DFT results

orthorhombic TaVMo (space group Imma) by DFT (r2SCAN) → atomic volume 15.9 Å³ per atom
tetragonal CoGa2 (space group I4/mmm) by DFT-PBEsol → atomic volume 14.5 Å³ per atom
rhombohedral SrNbO3 (space group R-3m) by DFT (r2SCAN) → atomic volume 13.2 Å³ per atom [measured: SrNbO3 (Pnma): volume 13.07 Å³/atom (diffraction)]
cubic HfCoNiIn (space group F-43m) by BEEF-vdW → atomic volume 15.6 Å³ per atom
orthorhombic Co2Rh3NiAl6 (space group Immm) by hybrid DFT (HSE06) → atomic volume 12.3 Å³ per atom
monoclinic Zr4SeS (space group C2/m) by DFT (r2SCAN) → atomic volume 21.2 Å³ per atom
Hf2Ta3Sb4 (space group Cm) by PET-MAD-S 1.6 (machine-learned potential) → atomic volume 22.0 Å³ per atom
CeCu2Si2 (space group I4/mmm) by DFT-PBEsol → atomic volume 15.8 Å³ per atom [measured: volume 16.59 Å³/atom (198 K, diffraction)]
monoclinic RuCu5 (space group Pm) by DFT-PBEsol → atomic volume 11.8 Å³ per atom
monoclinic In6GaAsP2Sb4 (space group Cm) by DFT-PBEsol → atomic volume 29.9 Å³ per atom
hexagonal TaSn2 (space group P6222) by DFT (r2SCAN) → atomic volume 20.5 Å³ per atom [measured: TaSn2 (Fddd): volume 22.04 Å³/atom (diffraction)]
Cs2Tl3I5 (space group C2/m) by hybrid DFT (HSE06) → atomic volume 51.5 Å³ per atom
monoclinic YLu3Si4 (space group Cm) by PET-MAD-S 1.6 (machine-learned potential) → atomic volume 20.2 Å³ per atom
rhombohedral InGaF6 (space group R-3) by r2SCAN+D3(BJ)-ATM → atomic volume 12.7 Å³ per atom
orthorhombic PbO2 (space group Pnnm) by MACE-MPA-0 (machine-learned potential) (remark: doubtful) → atomic volume 14.9 Å³ per atom [measured: PbO2 (P42/mnm): volume 13.88 Å³/atom (diffraction)]
tetragonal Ba4CaZn (space group P4/mmm) by DFT-PBEsol → atomic volume 46.1 Å³ per atom
trigonal Ge4Ga4Bi4Se3S (space group P3m1) by r2SCAN+D3(BJ) → atomic volume 27.7 Å³ per atom
orthorhombic Fr2Sb2As (space group Fmmm) by DFT-PBEsol → atomic volume 46.3 Å³ per atom
tetragonal Gd2AgZn (space group P4/mmm) by SevenNet-l3i5 (machine-learned potential) → atomic volume 24.3 Å³ per atom
Ti3FeIr2 (space group P4/mmm) by r2SCAN+rVV10 → atomic volume 14.1 Å³ per atom
tetragonal HfZrTiNi (space group I4/mmm) by DFT (r2SCAN) → atomic volume 17.8 Å³ per atom
CdMg4ZnTe6 (space group Cm) by DFT (r2SCAN) → atomic volume 33.1 Å³ per atom
Fe3Co2Pt4 (space group C2/m) by DFT (r2SCAN) → atomic volume 13.5 Å³ per atom
Fe5CoNi4 (space group P4/m) by SevenNet-l3i5 (machine-learned potential) (remark: doubtful: it relaxed to a cell whose proportions differ from the given one's by over 8%) → atomic volume 11.3 Å³ per atom